Computed values

Crystal & Space group & System & Functional & Result & experiment \\
\hline
trigonal Ga$_{4}$Te$_{3}$Se & P3m1, #156 & - & r²SCAN+D3(BJ) & calculated smallest direct gap 0.755 eV & - \\
Cr3Ge & Pm-3m & - & r²SCAN & volume 12.0 Å³ per atom & - \\
cubic beryllium oxide & Pm$\bar{3}$n, #223 & at 15 GPa & r²SCAN & volume 7.8 Å³ per atom & BeO (P63mc) at ambient pressure: volume 6.90 Å³/atom (diffraction) \\
rhombohedral Cs$_{2}$Rb$_{2}$BeAs$_{2}$ & R$\bar{3}$m, #166 & - & HSE & mean electron mass 0.28 electron masses & - \\